Calculated properties

Compound; Symmetry; System; experiment; Functional; V/N [Å^3/atom]
SrCaCo4N4; #97; -; -; PBEsol; 14.2
NaBrF2; #166; under 15 GPa pressure; -; HSE06; 14.0
SiO2; #182; -; SiO2 (P3221): volume = 12.56 Å³/atom (298 K, diffraction); PET-OMat-S (machine-learned potential); 16.2
TbOF; #67; -; -; r2SCAN-L; 12.0